According to HSE, magnesium mercury zinc selenide (Mg2HgZnSe4) (#121) has a computed band gap of 2.14 eV. At the HSE level, strontium zinc selenide (SrZnSe2) (#31) shows a computed band gap of 2.34 eV. At the HSE level, BaHf(PO4)2 (#12) shows a computed band gap of 6.83 eV. According to G0W0 with spin-orbit coupling, Hf3SnO8 (P2) has a computed band gap of 6.05 eV. At the HSE level, CaFe2O4-type CaCo2O4 shows a computed band gap of 3.56 eV. At the HSE level, gallium aluminum nitride (Ga2AlN3) (#36) shows a computed band gap of 4.07 eV. Measurements on Ga2AlN3 (alloy, P63mc) find a band gap of 4.09 eV (film, photoluminescence peak). According to HSE, Ge3Ir2Te3 (#148) has a computed band gap of 1.25 eV. At the HSE level, lithium promethium telluride (LiPmTe2) (#156) (remark: 4f levels left out) shows a computed band gap of 1.97 eV. According to r²SCAN, zinc beryllium telluride (ZnBeTe2) (#115) has a computed band gap of 2.05 eV. According to G0W0 with spin-orbit coupling, magnesium niobium oxide (Mg3Nb2O8) (#64) has a computed band gap of 7.23 eV. At the G0W0 with spin-orbit coupling level, CdZnSeS (#160) shows a computed band gap of 2.41 eV. Measurements on Cd0.5Zn0.5S0.5Se0.5 (wurtzite, P63mc) find a band gap of 2.43 eV (film, 300 K, optical transmission). At the DD-r²SCANH with spin-orbit coupling level, BeInAlTe4 (I-4) shows a computed band gap of 1.73 eV. According to DD-r²SCANH with spin-orbit coupling, wurtz-stannite Li2CdGeS4 has a computed band gap of 4.22 eV. When it is measured, the band gap is 3.1 eV (powder, diffuse reflectance). At the r²SCAN level, the Mg-Ni-Al compound MgNi12Al3 (#123) shows a computed band gap of 0.00 eV. At the HSE level, bismuth indium sulfide (Bi3InS6) (#11) shows a computed band gap of 1.78 eV. According to DD-r²SCANH with spin-orbit coupling, orthorhombic Sr2Si has a computed band gap of 0.93 eV. At the DD-RSH-CAM with spin-orbit coupling level, chalcopyrite AgGaTe2 shows a computed band gap of 1.26 eV. In the lab, it shows a band gap of 1.32 eV (chalcopyrite, 298 K, direct). According to HSE06+D3, mercury zinc sulfide (HgZnS2) (#160) has a computed band gap of 1.49 eV. At the r²SCAN level, the Ag-Zn-Ga compound Ag2ZnGa (#225) shows a computed band gap of 0.00 eV. According to HSE, cesium thorium sulfide (Cs2Th2S5) (#64) has a computed band gap of 1.96 eV. According to HSE, SrZnAsF (#129) has a computed band gap of 1.51 eV. According to r²SCANh, MgBeSi2As4 (#82) has a computed band gap of 1.91 eV. At the B3LYP level, cubic perovskite KNbO3 shows a computed band gap of 3.17 eV. According to HSE, CaHBr (P4/nmm) has a computed band gap of 5.19 eV.